Simulation summary

Task: estimate the optB86b-vdW result for ScRhTe (scandium rhodium telluride) (F-43m).
Answer: volume 20.6 Å³/atom

Q: What does PET-OMat-S+D3(BJ) (machine-learned potential) give for Ca3 O6 Se1 (R-3)?
A: The volume is 12.3 Å³/atom.

Q: What does r2SCAN meta-GGA give for Sr2MgPbTe4 (strontium magnesium lead telluride) (P2/m)?
A: The volume is 34.3 Å³/atom.

Q: What does r2SCAN meta-GGA give for La1 N1 Ni2 P1 (Cmcm)?
A: The volume is 13.7 Å³/atom.

Q: What does HSE06 hybrid DFT give for Rb4Na2PAs (P-6m2)?
A: The volume is 35.3 Å³/atom.

Q: What does optB88-vdW give for Cd3ZnSeTe3 (R3m)?
A: The volume is 33.3 Å³/atom.

Q: What does HSEsol give for FePt2 intermetallic (C2/m)?
A: The volume is 14.1 Å³/atom.

Task: estimate the rVV10 result for GeCl4 (C2/c) (at 3 GPa).
Answer: volume 23.5 Å³/atom
In the lab, GeCl4 (P21/c) at ambient pressure shows a volume of 29.76 Å³/atom (193 K, diffraction).

Task: estimate the PBE0 result for Ca4Zn3HgAs4 (P1).
Answer: volume 23.7 Å³/atom

Task: estimate the r2SCAN meta-GGA result for AlRh6Si4 (aluminum rhodium silicide) (P-6m2).
Answer: volume 13.9 Å³/atom

Task: estimate the r2SCAN meta-GGA result for PtInSn intermetallic (F-43m).
Answer: volume 22.2 Å³/atom

Task: estimate the PBEsol+SOC result for BaRaTe6 (barium radium telluride) (P-4).
Answer: volume 33.7 Å³/atom

Task: estimate the HSE06 hybrid DFT result for As1 Ca2 Cu2 P1 (P-6m2).
Answer: volume 19.4 Å³/atom

Task: estimate the r2SCAN meta-GGA result for Ga4AlN5 (gallium aluminum nitride) (I-4m2) (external pressure of 8 GPa).
Answer: volume 10.8 Å³/atom

Task: estimate the SevenNet-l3i5 (machine-learned potential) result for YCuSnSe3 (yttrium copper tin selenide) (Ama2).
Answer: volume 24.7 Å³/atom

Q: What does SevenNet-0 (machine-learned potential) give for Ba2 H1 N2 (C2/c) (biaxial ε_∥ = +1%, (001) plane)?
A: The volume is 22.2 Å³/atom.

Task: estimate the optB88-vdW result for TiRu2PtAl2 intermetallic (Cmmm).
Answer: volume 14.3 Å³/atom

Task: estimate the r2SCAN meta-GGA result for MgTi2Mo intermetallic (P4/mmm).
Answer: volume 17.7 Å³/atom

Q: What does r2SCAN+D3(BJ) give for silica (I-42d) ([110] axis strained uniaxially by +3%)?
A: The volume is 14.9 Å³/atom.
When unstrained SiO2 (P3221) is measured, the volume is 12.55 Å³/atom (diffraction).

Q: What does PET-OMAD-S (machine-learned potential) give for Zr2MoRu (Fm-3m)?
A: The volume is 17.3 Å³/atom.

Q: What does PET-OMAD-S (machine-learned potential) give for NaAuC2 (sodium gold carbide) (C2/m)?
A: The volume is 17.9 Å³/atom.

Task: estimate the GAM result for KBaTa2O6 (potassium barium tantalum oxide) (Fm-3m).
Answer: volume 13.6 Å³/atom

Q: What does r2SCAN+D3(BJ)-ATM give for SrCu3O4 (strontium copper oxide) (Cmmm)?
A: The volume is 13.1 Å³/atom.

Task: estimate the DFT (PBEsol) result for As1 Br1 Cl5 Cs2 Na1 (I4mm).
Answer: volume 29.1 Å³/atom

Q: What does MACE-MPA-0 (machine-learned potential) give for Al3 Hf2 Ir3 Mg3 Ti1 (Imm2) (biaxial ε_∥ = -0.75%, (001) plane)?
A: The volume is 16.1 Å³/atom.

Task: estimate the DFT (PBEsol) result for MgCd4O5 (magnesium cadmium oxide) (I-4).
Answer: volume 15.1 Å³/atom

Q: What does EAM (force field) give for AgCu (R-3m)?
A: The volume is 14.9 Å³/atom.

Task: estimate the DFT-LDA result for InSbTe2 (P4/mmm).
Answer: volume 29.9 Å³/atom

Task: estimate the r2SCAN meta-GGA result for TiTa2W3N6 (P3m1).
Answer: volume 10.3 Å³/atom

Task: estimate the r2SCAN meta-GGA result for Lu3Ag2Al intermetallic (P-3m1).
Answer: volume 22.1 Å³/atom

Q: What does BEEF-vdW give for C1 Ge3 (R-3m)?
A: The volume is 18.2 Å³/atom.

Q: What does PET-OMat-S (machine-learned potential) give for Mg2 O1 S1 (Pmmn) (external pressure of 4 GPa)?
A: The volume is 13.6 Å³/atom.